Computed values

r²SCAN run on CoPd2Ni9 in I4/mmm, I4/mmm order with 56% unlike pairs finished: net magnetic moment μ = 0.79 μB per atom
TPSS run on marcasite FeS₂, under uniaxial strain of +2.4% in the [010] direction finished: electron effective mass = 1.58 m_e
PBEsol run on scandium titanium indium nitride ScTi₂InN in #123 finished: density of states N(E) averaged over approximately E_F ± 0.2 eV = 0.866 states/eV per atom, Voigt–Reuss–Hill shear modulus = 75.04 GPa, isotropic Young's modulus in the Voigt–Reuss–Hill (VRH) scheme = 192.4 GPa, elastic stiffness c11 = 242.7 GPa, elastic stiffness c12 = 134.9 GPa, elastic stiffness c13 = 80.44 GPa
N12 run on PbSn2ZnTe4 in P2/m finished: density of states N(E) averaged over approximately E_F ± 0.2 eV = 0.192 states/eV per atom
rVV10 run on Mn₂Fe₃Ga₄ intermetallic in #164, at 12 GPa finished: density of states N(E) averaged over approximately E_F ± 0.2 eV = 0.909 states/eV per atom, spin polarization around the Fermi energy = -48.16 %, largest local spin magnetic moment μ_spin = 2.357 μB
vdW-DF3-opt1 run on Be2Mg3Se2Te3 in R3m, +2% biaxial strain in the (0001) plane finished: computed bandgap energy = 1.50 eV
r²SCAN run on copper nickel tin oxide Cu₂NiSnO₄ in #10, 90° spin-spiral state finished: net magnetic moment μ = 0.00 μB per atom
r²SCAN run on Nb₇Cu intermetallic in #139 finished: ρ_calc = 8.547 g/cm3, average nearest-neighbor distance = 2.806 Å, a-axis length = 4.598 Å, c-axis lattice parameter = 13.12 Å, ⟨d_NN⟩ (Cu site, 8-fold coordination) = 2.815 Å
PET-OMat-S (machine-learned potential) run on Nb₂Co₄AlGa intermetallic in #119 finished: volume per atom = 13.1 A^3/atom
HSE06 run on La₂Pd₄GaAl₃ intermetallic in #115, under uniaxial strain of -2.4% in the [001] direction finished: density of states N(E) averaged over approximately E_F ± 0.2 eV = 0.450 states/eV per atom, longitudinal stress in uniaxial tension (+) or compression (−) = -2.072 GPa
PET-OMat-S (machine-learned potential) run on sodium lead iodide Na₂PbI₄ in #74, Imma ordered phase, 62% dissimilar pairs finished: volume per atom = 39.8 A^3/atom
HSE06 run on Al₅InP₂As₄ in #156 finished: computed lowest direct band-gap energy E_dir = 2.051 eV, median photon energy of the optical transitions = 5.150 eV
SevenNet-0+D3(BJ) (machine-learned potential) run on Si₃CO₈ in #5 finished: volume per atom = 14.2 A^3/atom
HSE06+D3(BJ) run on YHCl₂ in #194 finished: computed lowest direct band-gap energy E_dir = 5.335 eV, directionally averaged hole effective mass (harmonic mean) = 1.446 m_e
GAM run on Zn₂Cd₂S₂SeTe in #42 finished: median photon energy of the optical transitions = 4.772 eV, total-energy difference E − E(ordered C2) = 9.650 meV atom⁻¹
r²SCAN run on MnCr₂SiSe₆ in #146 finished: computed bandgap energy = 0.21 eV
r²SCAN run on alpha-TiPt, biaxial ε_∥ = +2%, (100) plane finished: volume per atom = 15.8 A^3/atom; vs lab value: unstrained TiPt (Pm-3m): volume = 16.26 Å³/atom (diffraction)
MACE-MPA-0 (machine-learned potential) run on molybdenum nickel arsenide MoNi₉As₂ in #123 finished: formation energy = -0.09 eV atom⁻¹
r²SCAN run on Sc2S3 in Fddd, -1.2% biaxial strain in the (001) plane finished: directionally averaged hole effective mass (harmonic mean) = 0.505 m_e, strain-induced change in total energy = 2.579 meV atom⁻¹, avg. in-plane stress (+ = tension) = -1.645 GPa
r²SCAN run on YAlO2S in P4mm, -2.4% biaxial strain in the (001) plane finished: median photon energy of the optical transitions = 8.516 eV, strain-induced change in total energy = 18.46 meV atom⁻¹, avg. in-plane stress (+ = tension) = -8.616 GPa
r²SCAN run on barium oxide Ba₄O₃ in #166, at 4 GPa finished: a-axis length = 3.847 Å, c-axis lattice parameter = 39.62 Å, ρ_calc = 5.859 g/cm3, average nearest-neighbor distance = 2.637 Å, distance from barium to the closest atom in its first coordination shell = 2.588 Å, longest Ba–neighbour distance in the first coordination sphere = 2.817 Å
r²SCAN run on NiAgAu₂In₂ intermetallic in #156 finished: density of states N(E) averaged over approximately E_F ± 0.2 eV = 0.275 states/eV per atom, elastic stiffness c11 = 116.1 GPa, elastic stiffness c12 = 135.6 GPa, elastic stiffness c13 = 73.88 GPa, elastic stiffness c33 = 85.54 GPa, elastic stiffness c44 = 7.83 GPa
HSE06 run on Hf2Pt2GaBi in Pmm2 finished: computed bandgap energy = 1.00 eV
SevenNet-l3i5 (machine-learned potential) run on HfN in P-62m finished: volume per atom = 12.9 A^3/atom; vs lab value: HfN (Fm-3m): volume = 11.53 Å³/atom (diffraction)